First-principles data

At the PBEsol level, Fe4AsP (P4mm, #99) ((001) plane strained biaxially by -2.4%) shows a volume of 11 Å^3/atom.
At the PET-OMat-S (machine-learned potential) level, Ta3NbC4 (Cmmm) (-3% uniaxial strain along [001]) shows a volume of 11 Å^3/atom.
According to LDA, hcp Ru (P63/mmc) has a volume of 13 Å^3/atom. Experimentally, it has a volume of 13.55 Å³/atom (diffraction).
According to PET-OMat-S+D3(BJ) (machine-learned potential), TiLi4O4 (Cmcm, #63) has a volume of 10 Å^3/atom.
According to PBEsol, MoWNb (P3m1, #156) has a volume of 16 Å^3/atom.
At the PBE+D3(BJ) level, Cd3SSeTe (Cc, #9) shows a volume of 30 Å^3/atom.
According to r²SCAN+SOC, Ti2HfN3 (C2/m, #12) has a volume of 10 Å^3/atom.
According to CHGNet 0.3.0+D3(BJ) (machine-learned potential), In5Sc3N8 (Cmm2) has a volume of 15 Å^3/atom.
According to PBEsol, AlCrTiC (P3m1, #156) (under 4 GPa) has a volume of 12 Å^3/atom.
According to r2SCAN, rock-salt TiN (Fm-3m, #225) has a volume of 10 Å^3/atom. In the lab, TiN (Fm-3m) shows a volume of 9.49 Å³/atom (diffraction).
At the Stillinger-Weber (force field) level, 8H-ZnS (P63mc) (+0.75% uniaxial strain along [0001]) shows a volume of 20 Å^3/atom. As measured, unstrained ZnS (8-layer polytype, P63mc) has a volume of 19.71 Å³/atom (diffraction).
According to SevenNet-l3i5 (machine-learned potential), paraelectric TaLiO3 has a volume of 11 Å^3/atom. As measured, TaLiO3 (R3c) has a volume of 10.57 Å³/atom (293 K, diffraction).
At the SevenNet-0 (machine-learned potential) level, CrTi2N3 (Immm, #71) ((001) plane strained biaxially by -1.6%) shows a volume of 9 Å^3/atom.
At the PBEsol level, In2GeSiO7 (Cm, #8) shows a volume of 12 Å^3/atom.
At the r2SCAN level, L12 ScPd3 (Pm-3m) shows a volume of 16 Å^3/atom. When ScPd3 (Pm-3m) is measured, the volume is 15.79 Å³/atom (diffraction).
At the LDA level, Mo4Se5S3 (Cm, #8) (+0.5% axial strain in the [010] direction) shows a volume of 19 Å^3/atom.
At the PET-OMat-S+D3(BJ) (machine-learned potential) level, Mo4SSe7 (P3m1, #156) shows a volume of 19 Å^3/atom.
At the r2SCAN level, NiAs-type TiTe shows a volume of 21 Å^3/atom. As measured, TiTe (P63/mmc) has a volume of 20.34 Å³/atom (diffraction).
At the r2SCAN level, Co (Fm-3m, #225) shows a volume of 11 Å^3/atom. Measurements on Co (Fm-3m) find a volume of 11.13 Å³/atom (diffraction).
According to PBE, VGaC2 (P3m1, #156) has a volume of 12 Å^3/atom.
According to r2SCAN, CdZn3S3Se (Cm) (+0.8% biaxial strain in the (001) plane) has a volume of 22 Å^3/atom.
At the SCAN level, CuAu-ordered AlGaN2 (P-4m2, #115) ((001) plane strained biaxially by +1%) shows a volume of 11 Å^3/atom.
According to PBE+D3(BJ), Bi2SbSe3 (P3m1, #156) has a volume of 28 Å^3/atom.
At the PET-OMat-S+D3(BJ) (machine-learned potential) level, AlBNP (P-6m2, #187) ((0001) plane strained biaxially by +0.75%) shows a volume of 14 Å^3/atom.